{"formula": "trigonal GeSi2", "sg": "P-3m1", "case": "+0.5% biaxial strain in the (0001) plane", "xc": "MACE-MPA-0 (machine-learned potential)", "volume [Å³/atom]": 21.4}
{"formula": "trigonal CuAsSe", "sg": "P-3m1", "xc": "optPBE-vdW", "volume [Å³/atom]": 22.7, "measured": "CuAsSe (Pbcn): volume 21.29 Å³/atom (diffraction)"}